Calculated properties

In3AuSn [Cm], (010) surface, 3.5 Å film / PBEsol / mean distance to the nearest neighbour: 2.894 Å / distance between the film's outermost nuclei: 3.659 Å / shortest distance between two atoms: 2.818 Å
GaAs [I-4m2], neutral F interstitial, under +1% of biaxial strain in the (001) plane, 32-atom cell, As-rich / PET-MAD-S 1.6 (machine-learned potential) / formation energy: -1.36 eV
Si3C, thin (11-20)-oriented layer, approximately 8 Å thick, with Ge on the outermost Si sites / PBEsol / density of states within about 0.2 eV of the Fermi level: 0.272 states/eV per atom
ordered MgSn0.5Si0.5N2 [#82], neutral Sn_Si defect, 32-atom supercell, elemental reference states / PBE (remark: doubtful: it includes the strain energy of another functional's geometry) / formation energy: 4.53 eV
CuW [#129] / PBEsol / volume: 13.9 Å³/atom
NiSi [Pmmn], (100) surface, 10.4 Å film / SevenNet-0 (machine-learned potential) (remark: doubtful) / surface energy: 1.21 J/m2
P, Ge substituting for P in a sheet, 1 in 32 / r2SCAN / electron affinity: 5.18 eV
Tl3NSe2S [#8] / LDA (remark: doubtful: it relaxed to a cell whose proportions differ from the given one's by over 8%) / theoretical band gap: 0.00 eV
Ge3N4 [#220] / PBE0@PBE / theoretical widest gap near the Fermi level: 3.587 eV / theoretical gap between filled and empty levels: 3.587 eV
B1 LaAs(110) surface, 19.7 Å thick layer / PW91 / work function: 3.42 eV
Ga2AlAs3 [#44], Sn_Ga defect, substituted fraction x = 1/10 / r2SCAN (remark: doubtful: it includes the strain energy of another functional's geometry) / substitution energy: 1.80 eV
ordered ZnS0.6Se0.4 [#160] / PBEsol / theoretical band gap: 1.47 eV
PtCoSi2(010) surface [#26], 5.9 Å thick layer / PBEsol / work function: 4.80 eV
Y2O3, thin (100)-oriented layer, approximately 11 Å thick, with Se on the outermost O sites / PBEsol / ionization potential: 4.73 eV
TiSi3C4(11-20) surface [#156], 7.8 Å thick layer / AM05 / electron affinity: 3.72 eV
ordered AlSb0.25As0.75 [#111], neutral Al_As defect (site 2 of 2), (001)-oriented, in-plane biaxial strain of +1.5%, supercell size 64 atoms / r2SCAN+D4 / largest spin moment on one atom: 0.250 μB
ReNa2I6, nanosheet / HSE06 / largest spin moment on one atom: 2.674 μB
HfSnSe2Te2 [Pm], sheet, 2 layers / rev-vdW-DF2 (remark: doubtful) / work function: 5.62 eV
zinc-blende AlAs [F-43m] / rev-vdW-DF2 / volume: 23.5 Å³/atom [experiment: volume = 22.67 Å³/atom (diffraction)]
TaAlBa2O6 [#123], Pb_Al defect, substituted fraction x = 1/4 / PBE / net spin moment of the cell: 0.926 μB / largest spin moment on one atom: 0.230 μB
CoFe4 [#166] / PET-OMat-S (machine-learned potential) / formation energy: 0.09 eV/atom
AlIn5As6 [#1], Pb_In defect (site 2 of 5), substituted fraction x = 1/10 / r2SCAN (remark: doubtful) / substitution energy: 1.38 eV
TiSiO4(001) surface [#13], 4.5 Å thick layer / PBE / ionization potential: 5.86 eV
ordered InAs0.5Sb0.5(11-20) surface [#156], 4.4 Å thick layer / r2SCAN / mean distance to the nearest neighbour: 2.643 Å / distance between the film's outermost nuclei: 3.091 Å / shortest distance between two atoms: 2.591 Å
Na9Ba(11-20) surface [#187], 3.9 Å thick layer / PBE / density of states within about 0.2 eV of the Fermi level: 0.631 states/eV per atom
cubic Ag2O(111) surface, 11.1 Å thick layer / PBE / mean distance to the nearest neighbour: 2.082 Å / distance between the film's outermost nuclei: 9.702 Å / shortest distance between two atoms: 2.048 Å
ZrSiC2 [P3m1], As substituting for C (site 6 of 6), 1 in 18 / PET-OMat-S (machine-learned potential) / substitution energy: -1.27 eV
AlGaSe3 [#9] / HSE06@PBE / theoretical band gap: 2.15 eV
ScBiSb2Se6, sheet / r2SCAN (remark: doubtful) / electron affinity: 4.97 eV
W3TaSe8 [#25], neutral Va_Se defect (site 3 of 4), 24-atom supercell, elemental reference states / PBE+D3(BJ) / formation energy: 2.74 eV
MgHfO3 [C2/m] / r2SCAN+rVV10 / theoretical band gap: 4.89 eV
clinopyroxene MgGeO3 / PBE / theoretical smallest direct gap: 2.683 eV [experiment: MgGeO3 (Pbca): optical gap = 5.68 eV (polycrystal, 295 K, diffuse reflectance)]